Computed values

We ran PBEsol+DMFT on Mn5Ge3 in I4/mcm and found that its computed energy band gap is 0.00 eV. When Mn5Ge3 (P63/mcm) is measured, the band gap is 0 eV (metallic, no gap). We ran HSE06 on CoSb2-type iridium pernitride (uniaxially strained by +1% along [010], zero transverse strain) and found that its computed energy band gap is 1.10 eV. We ran HSE06 on CaBa$_2$SeO$_6$ in Fm-3m, cubic and found that its computed energy band gap is 4.44 eV. When NiMo$_4$Ru in P3m1, trigonal is calculated with PBEsol, the computed energy band gap is 0.00 eV. We ran HSE06 on AlCo$_2$Ta in Fm-3m, cubic and found that its computed energy band gap is 0.00 eV. When TiIrCuIn in F-43m (on the lattice of ZrIrCuIn) is calculated with PBEsol, the computed energy band gap is 0.00 eV. We ran MS1 on Hf2TiN in Cmmm and found that its computed energy band gap is 0.00 eV. When C$_{16}$H$_{11}$IO in P1, triclinic (under 1 GPa pressure) is calculated with GLLB-SC, the computed energy band gap is 2.98 eV. When C$_8$H$_6$Br$_4$ in P-1, triclinic (under 4 GPa pressure) is calculated with DD-RSH-CAM+SOC, the computed energy band gap is 4.89 eV. When NpAsTe in P4/nmm, tetragonal (uniaxially strained by +3% along [001], zero transverse strain) is calculated with HSE06, the computed energy band gap is 0.00 eV. We ran LDA on boron antimonide in P4$_2$/mnm, tetragonal and found that its computed energy band gap is 0.60 eV. We ran LDA on ordered Hf$_{0.5}$Ti$_{0.5}$Rh$_3$ in P4/mmm, tetragonal and found that its computed energy band gap is 0.00 eV. We ran HSEsol on MoV$_4$Ti in F-43m, cubic and found that its computed energy band gap is 0.00 eV. We ran vdW-DF2 on NiCr$_4$InSe$_8$ in F-43m, cubic (remark: doubtful: the cell isn't fully relaxed) and found that its computed energy band gap is 0.00 eV. When C$_6$H$_{12}$N$_2$PdS$_4$ in P-1, triclinic (under 4.5 GPa pressure) is calculated with HSE06+D3, the computed energy band gap is 3.18 eV. When rock salt potassium bromide is calculated with evGW0@r2SCAN, the computed energy band gap is 7.74 eV. In experiments on KBr (Fm-3m), the band gap is 7.4 eV. When Sn$_3$TiSSe$_7$ in Pm, monoclinic ((001) in-plane biaxial strain of -2.4%) is calculated with HSE06+D3(BJ), the computed energy band gap is 0.00 eV. When Ta$_2$WS$_2$Se$_4$ in P3m1, trigonal is calculated with HSEsol, the computed energy band gap is 0.00 eV. When C$_{28}$H$_{16}$N$_2$ in C2/c, monoclinic is calculated with rVV10 (remark: doubtful: the cell isn't fully relaxed), the computed energy band gap is 1.44 eV. When brownmillerite barium indate (uniaxially strained by +2% along [010], zero transverse strain) is calculated with HSE06, the computed energy band gap is 2.15 eV. As measured, Ba2In2O5 (Ima2) has an optical gap of 2.94 eV (at an unstated temperature, by diffuse reflectance spectroscopy, on a polycrystal). We ran rVV10 on C$_2$H$_8$N$_2$ in P2$_1$/c, monoclinic (under 2 GPa pressure) and found that its computed energy band gap is 4.28 eV. When In$_2$ZnGeO$_6$ in P-6m2, hexagonal is calculated with MS2, the computed energy band gap is 0.00 eV. We ran MVS on SnTi$_2$PbO$_6$ in Amm2, orthorhombic (uniaxially strained by -1.5% along [100], zero transverse strain) and found that its computed energy band gap is 1.40 eV. We ran HSE06 on LaNi2Ge in Cmcm and found that its computed energy band gap is 0.00 eV. We ran HSE06 on Hf3Ta2AlC2 in P3m1 and found that its computed energy band gap is 0.00 eV. We ran LDA on ZnIr$_2$Ta$_2$ in P4/mbm, tetragonal and found that its computed energy band gap is 0.00 eV. We ran HSE06 on Mg$_3$SSe$_2$ in P3m1, trigonal and found that its computed energy band gap is 3.75 eV. We ran HSE06 on Ru$_5$AgCo$_4$ in P4/mmm, tetragonal (in the Co$_4$AgAl$_5$ lattice) and found that its computed energy band gap is 0.00 eV. We ran HSE06 on BaSr2RhO5 in Immm and found that its computed energy band gap is 0.00 eV. We ran r2SCAN on calcium metagermanate wollastonite in P-1, triclinic ((001) in-plane biaxial strain of +2.4%) and found that its computed energy band gap is 4.00 eV. We ran PBEsol on Zn$_2$Cd$_2$SeTe$_3$ in Fmm2, orthorhombic and found that its computed energy band gap is 0.70 eV. We ran HSEsol on W2Ru5Ni in Amm2 (+2% biaxial strain in the (001) plane) and found that its computed energy band gap is 0.00 eV.